{"compound": "chalcopyrite MgSiN2", "system": "neutral nitrogen self-interstitial, 32-atom cell, from the pure elements", "method": "DFT (r2SCAN)", "defect formation enthalpy ΔHf [eV]": 4.3}
{"compound": "rhombohedral As2Se3", "space_group": "R-3m", "method": "PET-OMat-S+D3(BJ) (machine-learned potential)", "V/N [Å^3/atom]": 23, "lab value": "As2Se3 (P21/c): volume 25.93 Å³/atom (diffraction)"}
{"compound": "(010)-oriented monoclinic Ga3InAs3Sb surface", "space_group": "Cm", "system": "6.2 Å film", "method": "PET-OMAD-S (machine-learned potential)", "surface energy γ [J/m²]": 0.5}
{"compound": "monoclinic Al6MoTi", "space_group": "C2/m", "method": "DFT-PBE", "mean density of states in a window of roughly ±0.4 eV centred on EF [states/eV per atom]": 0.318}
{"compound": "(001)-oriented tetragonal GeSiO4 surface", "space_group": "P-421m", "system": "16.7 Å film", "method": "revPBE", "electron affinity (EA) [eV]": 5.2}
{"compound": "ZnCd3Te2Se2", "space_group": "Fmm2", "method": "DFT (r2SCAN)", "me* [m_0]": 0.09}
{"compound": "MgPb3", "space_group": "P-6m2", "system": "(11-20) surface, 3.5 Å film", "method": "optB88-vdW", "surface energy γ [J/m²]": 0.6}
{"compound": "tetragonal Ru2Ti", "space_group": "I41/amd", "method": "DFT-PBE", "mean density of states in a window of roughly ±0.4 eV centred on EF [states/eV per atom]": 1.076}